Computed values

We ran RPBE on InBPSb (space group P3m1) and found that its cell volume per atom is 22.9 Å3/atom. We ran DFT (PBE) on CaPb3 (space group Pm-3m) and found that its cell volume per atom is 30.5 Å3/atom. Experimentally, CaPb3 (Pm-3m) has a volume of 29.25 Å³/atom (diffraction). When ordered AlP$_{0.5}$As$_{0.5}$ (space group P$\bar{4}$m2) (+1% equibiaxial strain in (001)) is calculated with DFT (PBE), the cell volume per atom is 22.4 Å3/atom. When Al2PSb (space group P-4m2) is calculated with DFT-LDA, the cell volume per atom is 23.9 Å3/atom. We ran PET-MAD-S 1.6 (machine-learned potential) on Mo$_2$WRu (space group Fm$\bar{3}$m) and found that its cell volume per atom is 15.3 Å3/atom. We ran DFT (PBEsol) on fluorite-type Ga$_2$Au (+3% equibiaxial strain in (001)) and found that its cell volume per atom is 19.1 Å3/atom. Measurements on unstrained Ga2Au (Fm-3m) find a volume of 18.57 Å³/atom (diffraction). When PtZrSi (space group Pnma) is calculated with DFT (PBEsol), the cell volume per atom is 16.1 Å3/atom. In experiments on PtZrSi (Pnma), the volume is 16.17 Å³/atom (295 K, diffraction). We ran Tersoff (force field) on 3C-silicon carbide (space group F$\bar{4}$3m) (at p = 10 GPa) and found that its cell volume per atom is 9.7 Å3/atom. Measurements on SiC (F-43m) at ambient pressure find a volume of 10.35 Å³/atom (diffraction). We ran DFT (PBEsol) on ordered Ga$_{0.5}$Al$_{0.5}$P (space group P3m1) (at p = 2 GPa) and found that its cell volume per atom is 19.8 Å3/atom. When Cu$_2$BaO$_2$ (space group I4/mmm) is calculated with r2SCAN meta-GGA, the cell volume per atom is 13.6 Å3/atom. Experimentally, Cu2BaO2 (I41/amd) has a volume of 16.48 Å³/atom (diffraction). We ran DFT (PBEsol) on smithsonite (zinc carbonate) and found that its cell volume per atom is 9.3 Å3/atom. Experiment gives it a volume of 9.39 Å³/atom (diffraction). We ran DFT (PBE) on rutile iridium dioxide (at p = 3 GPa) and found that its cell volume per atom is 10.8 Å3/atom. Experimentally, IrO2 (P42/mnm) at ambient pressure has a volume of 10.68 Å³/atom (diffraction). We ran PBE+D3 on Au$_2$Na (space group P6/mmm) and found that its cell volume per atom is 18.6 Å3/atom. Experiment gives Au2Na (Fd-3m) a volume of 20.16 Å³/atom (diffraction). When zinc-blende ZnS (+1% [110] uniaxial strain) is calculated with DFT (PBEsol), the cell volume per atom is 19.2 Å3/atom. Measurements on unstrained ZnS (F-43m) find a volume of 19.78 Å³/atom (diffraction). We ran DFT (PBEsol) on Al$_2$LaGe$_2$ (space group P$\bar{3}$m1) (+2% [0001] uniaxial strain) and found that its cell volume per atom is 22.1 Å3/atom. Experiment gives unstrained Al2LaGe2 (P-3m1) a volume of 22.43 Å³/atom (diffraction). We ran r2SCAN meta-GGA on B1 calcium sulphide and found that its cell volume per atom is 23.2 Å3/atom. In experiments on it, the volume is 23.03 Å³/atom (diffraction). When PbCdF$_4$ (space group P4/mmm) is calculated with DFT (PBEsol), the cell volume per atom is 14.9 Å3/atom. When AuAgMg$_2$Sb$_2$ (space group P$\bar{4}$m2) is calculated with DFT (PBEsol), the cell volume per atom is 22.5 Å3/atom. We ran GFN1-xTB (tight binding) on ordered In$_{0.5}$Ga$_{0.5}$N (space group R3m) (+3.6% [0001] uniaxial strain) and found that its cell volume per atom is 15.2 Å3/atom. We ran DFT (PBEsol) on epsilon-iron monosilicide (space group P2$_1$3) and found that its cell volume per atom is 10.7 Å3/atom. When Cu$_2$MoTi (space group P$\bar{6}$m2) is calculated with DFT (PBE), the cell volume per atom is 14.3 Å3/atom. When disodium oxide (space group Fm$\bar{3}$m) is calculated with r2SCAN meta-GGA, the cell volume per atom is 13.8 Å3/atom. In the lab, it shows a volume of 14.25 Å³/atom (diffraction). When boron nitride (space group F$\bar{4}$3m) (at p = 12 GPa) is calculated with r2SCAN meta-GGA, the cell volume per atom is 5.7 Å3/atom. When BN (F-43m) at ambient pressure is measured, the volume is 5.91 Å³/atom (diffraction). When In$_2$BAsSb$_2$ (space group I$\bar{4}$m2) is calculated with PET-OMat-S (machine-learned potential), the cell volume per atom is 27.6 Å3/atom. When WCSi (space group I4mm) is calculated with AM05, the cell volume per atom is 11.6 Å3/atom. When Ta (space group Im-3m) is calculated with PBE+SOC, the cell volume per atom is 18.3 Å3/atom. Measurements on it find a volume of 18.01 Å³/atom (diffraction). We ran PET-OMAD-S (machine-learned potential) on germanium carbide (space group R$\bar{3}$m) (+1.2% [0001] uniaxial strain) and found that its cell volume per atom is 12.3 Å3/atom. When niobium mononitride (space group I4$_1$md) is calculated with AM05, the cell volume per atom is 10.7 Å3/atom. Experiment gives NbN (Fm-3m) a volume of 10.57 Å³/atom (diffraction). We ran DFT (PBEsol) on zinc-blende AlAs (space group F-43m) (at 6 GPa) and found that its cell volume per atom is 21.3 Å3/atom. Measurements on AlAs (F-43m) at ambient pressure find a volume of 22.67 Å³/atom (diffraction). When fcc palladium (at p = 15 GPa) is calculated with DFT (PBEsol), the cell volume per atom is 13.7 Å3/atom. Measurements on Pd (Fm-3m) at ambient pressure find a volume of 14.75 Å³/atom (diffraction). When NiMo$_3$ (space group Pm$\bar{3}$m) is calculated with r2SCAN meta-GGA, the cell volume per atom is 14.3 Å3/atom. We ran r2SCAN meta-GGA on ordered Ta$_{0.5}$Nb$_{0.5}$B (space group P4/mmm) and found that its cell volume per atom is 12.1 Å3/atom.